Simulation summary

Formula  Space group  Case  Theory  Remark  Largest spin moment on one atom [μB]  experiment
F4 Sn1  I4/mmm  O_F (1-fold site), 5% O doping, +0.8% biaxial strain in the (001) plane  rev-vdW-DF2  doubtful: differences from other cells or methods may come from unequal k-meshes, smearings or other settings  0.743  -
Mg1 Mn2 O4  I4₁/a  -  r2SCAN  not the ground state  3.728  -
rhombohedral BiFeO₃  R3c  -  RPBE  -  3.744  ordered moment = 3.9 μB (for Fe, give or take 0.2, including the spin that spreads onto neighbouring oxygen, at 5 K, by inelastic neutron scattering, on a single crystal)
cubic perovskite BaZrO₃  -  N_O, doped with 8.33% nitrogen  PBEsol  doubtful  0.522  -
Cl3 Cr1  P3₂12  sheet, 2-layer-thick film  rev-vdW-DF2  -  2.843  -
Mg1 Mn3 Te4  P4̄m2  -  PBEsol  -  4.037  -
NiP2O6  P-31m  (11-20) surface, 6.7 Å film  PBEsol  not the ground state  1.595  -
Al3 As2 P1  Imm2  Vac_As[0], supercell of 30 atoms  PBEsol  -  0.050  -
Co1 Mo1 Si1  F4̄3m  -  PBEsol  -  0.413  -
Cs2 F6 Mn1  Fm3̄m  -  PBE+U  -  2.847  -
Sr2TiMnO6  I4/m  -  LDA  -  2.242  -
Mo3 S5 Se3 Ta1  P3m1  -  LDA  doubtful  0.004  -
Gd1 Na1 O2(001) surface  I4₁/amd  slab thickness = 8.0 Å  PBE  -  6.768  -
α-Na₂IrO₃  -  Al_Ir, doped with 25% aluminum  r2SCAN  -  0.838  -
Br3 Cu1 Rb1(010) surface  Pbcn  slab thickness = 6.1 Å  PBEsol  not the ground state  0.427  -
GeCr2SiSe6  -  sheet  LDA  -  3.378  -
Cr1 F3  R3̄c  Crᵢ[0], supercell of 32 atoms  PBEsol  doubtful  3.686  -
α-NaAlO₂  R3̄m  Vac_Na[0], supercell of 52 atoms  r2SCAN  -  0.056  -
La4CuNiO8  Cmmm  -  PBE+U  -  1.505  -
As2 Cr1 K1 S7  C2  -  r²SCAN+rVV10  -  2.881  -
ordered Zr₀.₂₅Ti₀.₇₅O₂  Pm  Vac_Ti[0] (site 2 of 3), supercell of 24 atoms  HSEsol  doubtful: differences from other cells or methods may come from unequal k-meshes, smearings or other settings  0.982  -
Co1 Fe1(112̄0) surface  P6̄m2  slab thickness = 4.8 Å  PBE  doubtful  2.820  -
rock-salt NiO  -  -  r2SCAN  not the ground state; doubtful  1.686  ordered moment = 1.9 μB (rhombohedrally distorted rocksalt, antiferromagnetic, for Ni, 7.7 K, neutron powder diffraction)
NbWS4  P-6m2  V substituting for Nb, 1 in 4  HSE06  -  1.345  -
KCuMnS2  I-4m2  (100) surface, 5.8 Å film  WC  -  3.997  -
As2 Cu1 O8 Zn2(001) surface  P1̄  slab thickness = 12.6 Å  r2SCAN  -  0.682  -
rock-salt EuO(001) surface  -  slab thickness = 5.1 Å  PBE  -  6.559  -
ordered AlSe₀.₇₅S₀.₂₅  P3m1  Cd_Al (site 3 of 4), sublattice concentration 1/16  PBE+D3  -  0.125  -
Ni2MnFe  P4/mmm  (110) surface, 5.6 Å film  PBE  -  3.867  -
Cd5HgSe2Te4  P3m1  Bi substituting for Se (site 2 of 2), 1 in 6  HSE06  -  0.283  -
BiI3-type VBr₃  -  sheet, 2-layer-thick film  LDA+U  -  2.047  -
Hf1 O8 Ti2 V1  Pm  -  HSEsol  -  0.978  -